Simulation summary

vdW-DF-C09 gives a neutral Au antisite on the Ca site (AuCa) in CaYAu₂Ga₄ in Amm2, #38 (supercell size: 32 atoms) an electronic density of states near the Fermi level (within about 0.4 eV) of 0.324 states/eV per atom.

HSE06 predicts that Ti substituting for Ca in Ca2PtNi3 in R-3m (1 in 8) has an electronic density of states near the Fermi level (within about 0.4 eV) of 0.562 states/eV per atom.

optB88-vdW gives a neutral In-on-Ag antisite (10-fold site) in Au3Ag2In4 in P3m1 (36-atom cell) an electronic density of states near the Fermi level (within about 0.4 eV) of 0.346 states/eV per atom.

TASK gives a neutral Au interstitial (Auᵢ) in ZrAu₃ in Pmmn, #59 (supercell size: 32 atoms) an electronic density of states near the Fermi level (within about 0.4 eV) of 0.365 states/eV per atom.

PBEsol predicts that ZrTi₂VSi₈ in Amm2, #38 has an electronic density of states near the Fermi level (within about 0.4 eV) of 0.402 states/eV per atom.

r2SCAN gives N replacing C (NC) (site 1 of 2) in Nb₂TiC₃ in C2/m, #12 (1/18 substitution) an electronic density of states near the Fermi level (within about 0.4 eV) of 0.315 states/eV per atom.

HSE06 gives MnGaGe in P4/nmm, #129 an electronic density of states near the Fermi level (within about 0.4 eV) of 0.267 states/eV per atom, a near-EF spin polarization of -1.34 % and a largest local spin magnetic moment μ_spin of 4.014 Bohr magnetons. In experiments on it, the ordered moment is 1.66 μB (Cu2Sb type, for Mn, M(I) site).

r2SCAN predicts that Zr3Ti3NiSb2 in P31m has an electronic density of states near the Fermi level (within about 0.4 eV) of 0.894 states/eV per atom.

rev-vdW-DF2 predicts that Ca₄Pt₄Si₃Ge in R3, #146 has an electronic density of states near the Fermi level (within about 0.4 eV) of 0.298 states/eV per atom.

HSEsol gives Te replacing As (TeAs) (site 2 of 2) in In₈N₃As₅ in I-4m2, #119 (1/10 substitution) an electronic density of states near the Fermi level (within about 0.4 eV) of 0.074 states/eV per atom.

PBEsol predicts that Sb replacing Ge (SbGe) in Pd₇InGe₂ in Fmmm, #69 (1/6 substitution) has an electronic density of states near the Fermi level (within about 0.4 eV) of 0.328 states/eV per atom.

r2SCAN gives a neutral Se monovacancy (VSe) (site 1 of 3) in PtPdTeSe₃ in Pc, #7 (supercell size: 24 atoms) an electronic density of states near the Fermi level (within about 0.4 eV) of 0.358 states/eV per atom.

rVV10 gives a neutral Te antisite on the Mo site (Te_Mo) (site 2 of 2) in WMo₂VTe₈ in P1, #1 (supercell size: 24 atoms) (remark: doubtful: it relaxed to a cell whose proportions differ from the given one's by over 8%) an electronic density of states near the Fermi level (within about 0.4 eV) of 0.349 states/eV per atom, a near-EF spin polarization of 7.04 %, a total spin moment ms of the cell of 1.412 Bohr magnetons and a largest local spin magnetic moment μ_spin of 1.164 Bohr magnetons.

rVV10 gives UAu2 in P6/mmm (remark: not the ground state) an electronic density of states near the Fermi level (within about 0.4 eV) of 1.543 states/eV per atom, a near-EF spin polarization of 59.24 % and a largest local spin magnetic moment μ_spin of 1.915 Bohr magnetons. Measurements on it find an ordered moment of 1 μB (for U, 2 K, magnetometry and neutron diffraction).

r2SCAN predicts that Pt substituting for Ni in RhNi2Zn3 in P4/mmm (1 in 8) has an electronic density of states near the Fermi level (within about 0.4 eV) of 0.366 states/eV per atom.

rMS-RPBEl gives Pb2ZnSnTe4 in P4/mmm (remark: doubtful) an electronic density of states near the Fermi level (within about 0.4 eV) of 0.249 states/eV per atom.

HSE06 gives Y₂Pd₃RhGe₄ in P-4m2, #115 an electronic density of states near the Fermi level (within about 0.4 eV) of 0.386 states/eV per atom.

HSE06 predicts that Rh₄SiP in R-3m, #166 has an electronic density of states near the Fermi level (within about 0.4 eV) of 0.358 states/eV per atom.

PBEsol gives Cd replacing Ge (CdGe) in dinickel germanide in P6₃/mmc, #194 (1/12 substitution) an electronic density of states near the Fermi level (within about 0.4 eV) of 0.575 states/eV per atom.

r2SCAN+SOC gives Ge replacing Sn (GeSn) (site 2 of 2) in CuSn₂Sb₃ in Cc, #9 (1/12 substitution) an electronic density of states near the Fermi level (within about 0.4 eV) of 0.127 states/eV per atom.

r2SCAN+D3(BJ) gives La replacing Sc (LaSc) (8-fold site) in Sc₄AgZnGa₂ in R-3m, #166 (1/16 substitution) an electronic density of states near the Fermi level (within about 0.4 eV) of 0.668 states/eV per atom.

BEEF-vdW gives a neutral Ni antisite on the Cu site (NiCu) (next to 8 Cu and 4 Ni) in Co₂Ni₃Cu₂ in I4mm, #107 (supercell size: 35 atoms) an electronic density of states near the Fermi level (within about 0.4 eV) of 1.025 states/eV per atom, a near-EF spin polarization of -63.62 %, a total spin moment ms of the cell of 25.43 Bohr magnetons and a largest local spin magnetic moment μ_spin of 1.718 Bohr magnetons.

optB88-vdW gives MgAu2Zn in Immm an electronic density of states near the Fermi level (within about 0.4 eV) of 0.235 states/eV per atom.

r2SCAN gives Ag₂NiAlTe₄ in C2, #5 an electronic density of states near the Fermi level (within about 0.4 eV) of 0.629 states/eV per atom.

r2SCAN gives Zn substituting for Cu (site 1 of 2) in TiCu2 in P63/mmc (1 in 24) an electronic density of states near the Fermi level (within about 0.4 eV) of 0.739 states/eV per atom, a near-EF spin polarization of 17.12 %, a total spin moment ms of the cell of 20.37 Bohr magnetons and a largest local spin magnetic moment μ_spin of 1.280 Bohr magnetons.

HSE06 predicts that Gd replacing In (GdIn) in Ti₂InN in P6₃/mmc, #194 (1/8 substitution) (remark: doubtful: the cells may be in different spin or electronic states, so their differences needn't come from the stated change) has an electronic density of states near the Fermi level (within about 0.4 eV) of 0.374 states/eV per atom.

PBEsol predicts that a neutral Hf-on-Al antisite in Hf4AlGe7 in C2 (48-atom cell) has an electronic density of states near the Fermi level (within about 0.4 eV) of 0.282 states/eV per atom.

HSE06 predicts that As replacing Si (AsSi) in Co₂AlSi₂ in P-3m1, #164 (1/18 substitution) has an electronic density of states near the Fermi level (within about 0.4 eV) of 0.218 states/eV per atom.

HSE06 gives Hg replacing Al (HgAl) in NbPd₂Al in P4/mmm, #123 (1/8 substitution) (remark: doubtful: the average over energy may be far from the value at the Fermi level itself, and can even change the other way) an electronic density of states near the Fermi level (within about 0.4 eV) of 0.487 states/eV per atom.

r2SCAN gives Re substituting for W (site 1 of 2) in TaW4Si10 in I4/mmm (25% Re) an electronic density of states near the Fermi level (within about 0.4 eV) of 0.203 states/eV per atom.

vdW-DF3-opt1 predicts that Ti₄Ni₇Ge₆ in Im-3m, #229 has an electronic density of states near the Fermi level (within about 0.4 eV) of 0.895 states/eV per atom.

r2SCAN gives Lu replacing Y (LuY) in MgYCu in P-62m, #189 (5.56% Lu substitution) an electronic density of states near the Fermi level (within about 0.4 eV) of 0.798 states/eV per atom.